DFT results

Compound	Symmetry	System	Theory	Remark	Result	observed
ScSeS	P21	(100) surface, 3.7 Å film	r²SCAN+D3(BJ)-ATM	doubtful: the cell's symmetry or starting geometry may have kept it from a lower structure	work function 4.63 eV	-
Ba3O	Cmme	-	r2SCAN	-	formation energy -1.37 eV per atom	-
CsB₃H₃	Fm-3m, No. 225	neutral Cs-site vacancy (V_Cs), 28-site supercell, all Δμ = 0 relative to the elemental phases	MACE-MPA-0 (machine-learned potential)	-	formation energy 2.73 eV	-
face-centered cubic Co	-	-	r2SCAN	-	density of states within about 0.4 eV of the Fermi level 0.736 states/eV per atom; spin polarisation near the Fermi level -65.08 %; largest spin moment on one atom 1.911 μB	Co (cubic close-packed (fcc), nanocrystalline, Fm-3m): ordered moment 1.8 μB (film, 21.6 nm, for Co, 300 K, SQUID magnetometry)